DFT results

CaF2 [Fm-3m], +0.5% equibiaxial strain in (111) by GGA-PBE -> atomic volume 14 Å³ per atom; vs measured: unstrained CaF2 (Fm-3m): volume 13.58 Å³/atom (diffraction)
CsCl-type SiRu [Pm-3m] by PET-OMat-S (machine-learned potential) -> v_L (polycrystal) 6.922 km s⁻¹, aggregate shear-wave velocity V_S 3.731 km s⁻¹, Debye temperature Θ_D from the average sound velocity 532.1 K
Al3GaO6 [R3], shear strain of +6.75% between the [1-100] and [11-20] directions by HSE06 (remark: doubtful: it includes the strain energy of another functional's geometry) -> E_strained − E_unstrained 17.52 meV atom⁻¹
GeSi2 [P3m1], lattice parameters set to SnSi2 values by GGA-PBEsol -> isotropic shear modulus μ (Hill approximation) 47.90 GPa, polycrystalline Young's modulus (Hill) 99.93 GPa, elastic tensor component C11 104.4 GPa, elastic tensor component C12 5.47 GPa, elastic tensor component C13 0.28 GPa
HfSiO4 [I41md] by LDA (remark: doubtful) -> calculated lowest direct bandgap 3.185 eV
TiO2 [P3221] by GGA-PBE -> min. optical phonon freq. at Γ (imag. as negative) 20.43 cm-1, direction-averaged optical dielectric constant 3.657, zero-frequency electronic refractive index (directional average) 1.912, birefringence n_∥ − n_⊥ relative to the optic axis 0.036; vs measured: TiO2 (phase not stated): refractive index 2.7; TiO2 (rutile, P42/mnm): electronic permittivity 7.3 (square of refractive index), size of the birefringence 0.287 (at 589 nm)
Sn2GeSi [Pmm2], uniaxially strained by -0.5% along [001] by GGA-PBE -> E_strained − E_unstrained 0.142 meV atom⁻¹, uniaxial stress σ (positive in tension) -0.301 GPa
NbWS4, sheet, -1.5% biaxial strain in its plane by GGA-PBE -> calculated energy band gap 0.0 eV
TiTl2F6 [P-3m1] by GLLB-SC -> calculated energy band gap 5.5 eV
Ta3SbN4O4 [Cm] by WC (remark: doubtful: it includes the strain energy of another functional's geometry) -> formation energy -1.5 eV/atom
TaO2F [P42/mmc], -2.4% equibiaxial strain in (100) by LDA -> atomic volume 14 Å³ per atom
chalcopyrite BeSiN2 [I-42d], +0.8% uniaxial strain along [001] by GGA-PBEsol -> lattice constant a 4.041 Å, lattice parameter c 8.195 Å, crystal density 3.231 g/cm3, average nearest-neighbor distance 1.754 Å, shortest Be nearest-neighbour distance 1.767 Å, longest Be–neighbour distance in the first coordination sphere 1.767 Å; vs measured: unstrained BeSiN2 (wurtzite, P63mc): density 3.24 g/cm³ (calculated from lattice parameters, X-ray)
PdLi2P2O7 [Imma], uniaxially strained by +0.75% along [100] by GGA-PBE -> atomic volume 13 Å³ per atom; vs measured: unstrained PdLi2P2O7 (Imma): volume 11.42 Å³/atom (diffraction)
Cu2CdO3 [P3m1], +1.6% equibiaxial strain in (0001) by SevenNet-l3i5 (machine-learned potential) -> atomic volume 14 Å³ per atom
Re2Se3Te [P3m1], lattice parameters set to W2Se3Te values by PW91 -> DOS near E_F (about ±0.4 eV) 0.826 states/eV per atom, max. atomic spin moment m_s 0.010 μ_B
GaAsS2Se2 [P2/m] by PBE+D3(BJ) -> formation energy -0.2 eV/atom
1T-CrSe2, -1.5% equibiaxial strain in (0001) by r²SCAN -> DOS near E_F (about ±0.2 eV) 0.466 states/eV per atom, mean Fermi speed 4.760 10⁵ m/s, near-E_F spin polarization 56.13 %, max. atomic spin moment m_s 2.811 μ_B
NaLaHf2O6 [I-42m], -2% biaxial strain in the (110) plane by GGA-PBE (remark: doubtful) -> electron effective mass m* 1.14 m_0
Ru2VTa [P4/mmm] by WC -> DOS near E_F (about ±0.2 eV) 0.963 states/eV per atom, mean Fermi speed 3.472 10⁵ m/s
Al3Cu2AgO6 [C2/m], -0.5% equibiaxial strain in (001) by revPBE+D3(BJ) -> calculated energy band gap 1.7 eV
PbSiCSn [P3m1] by r²SCAN -> DOS near E_F (about ±0.2 eV) 0.421 states/eV per atom
Fe3PdPtNi [P3m1] by MACE-MPA-0 (machine-learned potential) -> bulk modulus B 187 GPa
W2ZnMgO8 [P2], uniaxially strained by -2.4% along [001] by PET-OMAD-S+D3(BJ) (machine-learned potential) -> E_strained − E_unstrained 4.096 meV atom⁻¹, uniaxial stress σ (positive in tension) -5.078 GPa
ZrSiC2 [P3m1], lattice parameters set to TiSiC2 values by GGA-PBEsol (remark: without LO-TO splitting) -> highest phonon wavenumber at q = 0 (without LO–TO splitting) 949 cm-1
Zr2SnHfO6Te2 [Fmm2] by SevenNet-0 (machine-learned potential) -> atomic volume 21 Å³ per atom
hcp Al by MEAM (force field) -> elastic tensor component C44 26.80 GPa, ν_H 0.319, v_L (polycrystal) 6.706 km s⁻¹, aggregate shear-wave velocity V_S 3.458 km s⁻¹, Debye temperature Θ_D from the average sound velocity 451.4 K; vs measured: Al (3-layer polytype, Fm-3m): Debye temperature 394 K (calorimetric, Debye curve fitted where Cm = half of 3R); Al (Fm-3m): Poisson's ratio 0.33 (>99.5% pure), longitudinal speed of sound 6374 m/s, or 6.374 km/s (293 K), transverse speed of sound 3.1 km/s (273 K)
Ru2PS2Br [P21], +2.25% equibiaxial strain in (001) by LDA -> atomic volume 16 Å³ per atom
NaICl2 [R-3m] by GGA-PBEsol -> min. optical phonon freq. at Γ (imag. as negative) -40.81 cm-1
GeScInTe4 [I-4m2] by PET-MAD-S 1.6 (machine-learned potential) (remark: without LO-TO splitting) -> highest phonon wavenumber at q = 0 (without LO–TO splitting) 220 cm-1
NbTiSi4 [Amm2], -4.5% equibiaxial strain in (001) by GGA-PBE -> calculated energy band gap 0.0 eV
AgNa [Fd-3m], lattice parameters set to NaIn values by GGA-PBE -> DOS near E_F (about ±0.2 eV) 0.336 states/eV per atom, mean Fermi speed 8.505 10⁵ m/s, Drude ħω_p (rms average over x, y and z) 5.291 eV, orientation-averaged ρλ product 16.53 10⁻¹⁶ Ω m²
SnGe3 [P-3m1], +3% equibiaxial strain in (0001) by GGA-PBE -> min. optical phonon freq. at Γ (imag. as negative) 37.24 cm-1